Simulation summary

Experiment gives TiO2 (P42/mnm) a band gap of 3.03 eV (rutile, bulk). rutile (titanium(IV) oxide) was studied in PW91, where its calculated energy band gap equals 1.9 eV. In experiments on GeO2 (amorphous), the optical gap is 5.6 eV (absorption edge, fused glass). β-quartz germanium oxide was studied in HSE06@PBE, where its calculated energy band gap equals 5.1 eV. rhombohedral Al₂BaO₆Sn (R3) (constrained to the PbAl₂SnO₆ lattice) was studied in PBE0@PBE, where its calculated energy band gap equals 4.0 eV. Within PBE0@PBE, MgSnO2 (P4mm) is found to have a calculated energy band gap of 3.2 eV. Within HSE, trigonal ordered Sc₀.₅Al₀.₅N (P3m1) (constrained to the InAlN₂ lattice) is found to have a calculated energy band gap of 4.0 eV. Experiment gives AgCuIn2Se4 (alloy, I-42d) a band gap of 1.09 eV (film, 300 K, optical transmission). Within GGA-PBEsol, orthorhombic AgCuIn₂Se₄ (Aem2) is found to have a calculated energy band gap of 0.0 eV. Within MS2, TiNbCAl (R3m) is found to have a calculated energy band gap of 0.0 eV. Within GGA-PBE, Ag2P (P6/mmm) is found to have a calculated energy band gap of 0.0 eV.